Calculations on In2AlN3 (space group P3m1, #156) ((0001) in-plane biaxial strain of -2%) with PBEsol (remark: without LO-TO splitting) yield a top optical phonon of 752 cm⁻¹.
With PBEsol+D3(BJ), we obtain for SrIn2P2 (space group R-3m) a volume of 25.2 Å³ per atom. In experiments on SrIn2P2 (P63/mmc), the volume is 25.86 Å³/atom (90 K, diffraction).
With HSE06, we obtain for VAlB (space group Cmcm, #63) a computed band gap of 0.00 eV.
With PET-MAD-S 1.6 (machine-learned potential), we obtain for cassiterite (SnO2) a volume of 12.1 Å³ per atom. In the lab, it shows a volume of 11.92 Å³/atom (diffraction).